Simulation summary

Within HSEsol, Cd3Hg2STe4 in P1, no. 1 is found to have a theoretical largest gap near E_F of 0.727 eV and a theoretical electronic gap between occupied and empty levels of 0.727 eV.
The point defect O(N) (site 8 of 8) in GaInN2 in Cm, no. 8 (on 1 of 16 sublattice sites) was studied in HSE, where its theoretical largest gap near E_F equals 1.148 eV and its theoretical electronic gap between occupied and empty levels equals 0.000 eV. Measurements on In0.5Ga0.5N (alloy, wurtzite, P63mc) find a band gap of 1.75 eV (film, 295 K, optical absorption).
Within HSE06+D3(BJ), the neutral point defect Vac(Au) in AuHS in Aem2, no. 39 (supercell size: 48 atoms) is found to have a theoretical largest gap near E_F of 2.644 eV and a theoretical electronic gap between occupied and empty levels of 0.000 eV.
The point defect P(S) in Cu2MgS2Se2Si in C2, no. 5 (on 1 of 8 sublattice sites) was studied in HSE, where its theoretical largest gap near E_F equals 2.011 eV and its theoretical electronic gap between occupied and empty levels equals 0.000 eV.
h-BN in P63/mmc was studied in DSH, where its theoretical largest gap near E_F equals 6.688 eV and its theoretical electronic gap between occupied and empty levels equals 6.688 eV. Experimentally, it has a band gap of 5.95 eV (hexagonal, single crystal, direct, estimated from experiment).
A neutral Se vacancy in Ag3VSe4 in P-43m (32-atom cell) was studied in DD-PBE0, where its theoretical largest gap near E_F equals 1.700 eV and its theoretical electronic gap between occupied and empty levels equals 1.700 eV.
The point defect Pb(Al) in langasite-type Al3Ca3NbO14Si2 (on 1 of 6 sublattice sites) was studied in HSE, where its theoretical largest gap near E_F equals 2.212 eV, its theoretical electronic gap between occupied and empty levels equals 1.173 eV, its net spin magnetic moment per cell equals 1 Bohr magnetons and its maximum local spin moment equals 0.198 Bohr magnetons.
The neutral point defect S(Sn) in PbSSnTe in P-1, no. 2 (supercell size: 32 atoms) was studied in HSE, where its theoretical largest gap near E_F equals 0.567 eV and its theoretical electronic gap between occupied and empty levels equals 0.567 eV.
Sc2Te3 in P-1, no. 2 was studied in r²SCAN, where its theoretical largest gap near E_F equals 0.572 eV and its theoretical electronic gap between occupied and empty levels equals 0.572 eV.
Within vdW-DF3-opt1, Nb substituting for V in RbVN2 in Fd-3m (12.5% Nb) is found to have a theoretical largest gap near E_F of 0.686 eV and a theoretical electronic gap between occupied and empty levels of 0.686 eV.
Within HSE, Cd3MgSSe3 in Cm, no. 8 is found to have a theoretical largest gap near E_F of 2.020 eV and a theoretical electronic gap between occupied and empty levels of 2.020 eV.
beta-N4Si3 in P63/m, no. 176 was studied in HSE06@PBE, where its theoretical largest gap near E_F equals 5.807 eV and its theoretical electronic gap between occupied and empty levels equals 5.807 eV. In experiments on N4Si3 (amorphous), the band gap is 5.0 eV (stoichiometric).